Ca2ZnO3(100) slab [Cmc21], 11.2-Å-thick slab
functional: r2SCAN+D3(BJ)
conduction band minimum below the vacuum level: 1.0 eV

magnesium cyanamide(10-10) slab [R-3m], 5.6-Å-thick slab
functional: DFT-PBEsol
remark: doubtful: the cells may differ in a second way, such as a distortion that only some of them made, so their differences needn't come from the stated change
ionization energy: 5.2 eV

SrIr2Ge2 [I4/mmm], (100) surface, 4.2 Å film
functional: DFT-r2SCAN
γ_surf: 1.4 J m⁻²

Bi2OS2 [Ibam]
functional: DFT (LDA)
computed largest energy gap near the Fermi level: 1.162 eV
computed HOMO-LUMO gap: 1.162 eV
experiment: Bi2OS2 (tetragonal layered, CeOBiS2 type, P4/nmm): band gap = 0.99 eV (powder, diffuse reflectance)

lanthanum sesquisulfide [C2/m], bismuth on the sulfur site (site 2 of 2), with 16.7% bismuth
functional: PBEsol+SOC
remark: doubtful: the moment doesn't fit the electron count, so bands are partly filled on this k-mesh
net spin magnetic moment per cell: 0.609 μB
max. atomic spin moment ms: 0.182 μB
largest single-atom μ_orb (magnitude): 0.099 μB

Ti5Co3 [P63/mcm], neutral Ti-on-Co antisite, 32-atom cell, Co-rich
functional: MACE-MPA-0 (machine-learned potential)
formation energy E_f: 2.1 eV

Fr2ThI6(0001) slab [P-3m1], 13.7-Å-thick slab
functional: DFT-HSE06
computed minimum direct energy gap: 4.231 eV

calcium nickel nitride [P42/mmc], palladium on the nickel site, with 25% palladium
functional: DFT-r2SCAN
near-Fermi-level density of states (DOS, window half-width ≈ 0.4 eV): 0.471 states/eV per atom

Rb2NiBr5(100) slab [I4mm], 14.9-Å-thick slab
functional: DFT-r2SCAN
γ_surf: 0.1 J m⁻²

InAl2As2Sb [P3m1], Sn substituting for As (site 3 of 4), 1 in 12
functional: r2SCAN+SOC
remark: doubtful: it includes the strain energy of another functional's geometry
substitution energy: 1.8 eV

polar orthorhombic hafnia [Pca21], tungsten on the hafnium site, 1 in every 8 substituted
functional: DD-r2SCANH
remark: doubtful
computed largest energy gap near the Fermi level: 3.654 eV
experiment: undoped HfO2 (phase not stated): band gap = 5.6 eV

hcp Ru [P63/mmc], (10-11) surface, 8.2 Å film
functional: DFT (LDA)
computed energy band gap: 0.0 eV
experiment: bulk Ru (hexagonal, P63/mmc): band gap = 0 eV (a metal, no gap)

FrSnAs [P63mc], (10-10) surface, 14.6 Å film
functional: DFT-r2SCAN
γ_surf: 0.4 J m⁻²

La2NiGeO6 [C2/m], neutral interstitial lithium, 30-site supercell
functional: DFT-r2SCAN
remark: not the ground state
net spin magnetic moment per cell: 5 μB
max. atomic spin moment ms: 1.477 μB

Sr4Ca3Au2 [C2/m], neutral N interstitial, 27-atom cell
functional: DFT-r2SCAN
near-Fermi-level density of states (DOS, window half-width ≈ 0.4 eV): 0.801 states/eV per atom

full-Heusler Rh2NiSn(110) slab, 6.5-Å-thick slab
functional: PET-OMat-S (machine-learned potential)
γ_surf: 1.4 J m⁻²

WMoSSe3, indium on the tungsten site in a sheet, 1 in every 6 substituted
functional: DFT-PBEsol
remark: doubtful
substitution energy: 4.5 eV

CsAuTe2Se [C2/c], silver on the gold site, 1 in every 6 substituted
functional: DFT-HSE06
computed largest energy gap near the Fermi level: 1.427 eV
computed HOMO-LUMO gap: 1.427 eV

Ba2ScO4 [I4/mmm], (100) surface, 10.3 Å film
functional: DFT-PBEsol
near-Fermi-level density of states (DOS, window half-width ≈ 0.2 eV): 1.087 states/eV per atom

Cs3TlCd2Ti2O8 [P-4]
functional: DFT-r2SCAN
computed energy band gap: 3.2 eV

V9W(010) slab [P21/m], 4.2-Å-thick slab
functional: DFT-r2SCAN
computed energy band gap: 0.0 eV

Pb3Cd3S5Se [P1], neutral Cd vacancy (site 2 of 3), 24-atom cell, from the pure elements
functional: DFT-PBEsol
formation energy E_f: 2.2 eV

ZrPdIn2 [P4/mmm], neutral native indium interstitial, 32-atom supercell, referenced to the pure elements
functional: r2SCAN+SOC
formation energy E_f: 4.5 eV

IrSiTe(001) slab [P21/c], 11.6-Å-thick slab
functional: HSE12s
remark: doubtful: it includes the strain energy of another functional's geometry
γ_surf: 1.2 J m⁻²

Fe2Pt4Ni3 [C2/m]
functional: DFT-PBEsol
atomic volume: 13 Å³ per atom

U2Fe2Sn [P4/mbm]
functional: DFT-HSE06
near-Fermi-level density of states (DOS, window half-width ≈ 0.2 eV): 0.327 states/eV per atom

Hg3SSe2 [Cc]
functional: PET-OMAD-S (machine-learned potential)
polycrystalline shear modulus in the Voigt-Reuss-Hill approximation: 13.80 GPa
Young's modulus E in the Hill approximation: 38.02 GPa
maximum zone-centre phonon frequency ω_max of the modelled cell: 255.6 cm⁻¹
νH: 0.378
speed of sound (longitudinal, polycrystalline): 2.975 km/s
polycrystalline shear wave velocity: 1.318 km/s

TiMoAl4, (001) slab, thickness ≈ 12 Å, indexed as {001} in the underlying tetragonal cell
functional: DFT-r2SCAN
magnetization M: 0.0 μB per atom

Ti3VTe8 [R-3m]
functional: r2SCAN+D3(BJ)
magnetization M: 0.1 μB per atom

MgZr3Pt2PdIn2 [Cm], neutral zirconium-site vacancy (13-fold site), 27-site supercell
functional: DFT-r2SCAN
near-Fermi-level density of states (DOS, window half-width ≈ 0.4 eV): 0.557 states/eV per atom

Heusler Co2MnGa [Fm-3m], As substituting for Co, 1 in 16
functional: DFT-r2SCAN
near-Fermi-level density of states (DOS, window half-width ≈ 0.4 eV): 0.623 states/eV per atom
spin polarisation near the Fermi level: 2.66 %
net spin magnetic moment per cell: 39.85 μB
max. atomic spin moment ms: 3.206 μB

BaPt2As2 [I4/mmm], (100) surface, 8.9 Å film
functional: DFT (LDA)
work function: 3.9 eV